DFT results

Compound; Space group; Case; Method; Computed energy gap [eV]; expt.
rhombohedral Ag3TaS3Se; R3m; -; HSE; 2.64; -
BeZnSe2; P-4m2; -; HSE; 3.53; -
YScTe; P4/nmm; -; HSE; 0.00; -
rhombohedral MgGa2HfO6; R3; uniaxial strain ε = -1.2% along [11-20]; GGA-PBEsol; 3.62; -
orthorhombic Au4PdSn3; Pmm2; -; r²SCAN; 0.00; -
trigonal Pb3Sn3S4Se2; P3m1; uniaxial strain ε = +2% along [0001]; r²SCAN; 0.39; -
cubic GeSi7; P-43m; uniaxial strain ε = +1.2% along [111]; WC; 0.27; -
trigonal Mg2SCl2; P-3m1; -; r²SCAN+D3(BJ); 4.71; -
BaAlGaPo4; I222; -; HISS; 1.23; -
rhombohedral Al4BAs5; R3m; -; MGGAC; 1.21; -
rhombohedral ZnGeN2; R-3m; -; PBEsol+U; 0.96; ZnGeN2 (Pna21): band gap = 3.2 eV (powder, diffuse reflectance at room temperature)
MgO; -; uniaxial strain ε = +1% along [001]; HSE; 6.51; unstrained MgO (Fm-3m): band gap = 7.83 eV
zinc-blende AlP; F-43m; +1.5% shear strain between [110] and [001]; r²SCAN+D3(BJ)-ATM; 1.84; unstrained AlP (zincblende, F-43m): band gap = 2.43 eV (300 K, indirect)
tetragonal SnHg4Se5; I-4; -; LDA; 0.51; -
zinc-blende SnGe; -; (110)-plane biaxial strain: -1.5%; mBEEF; 0.00; -
tetragonal Ag2CdSiTe4; I-42m; -; HSE12; 1.40; -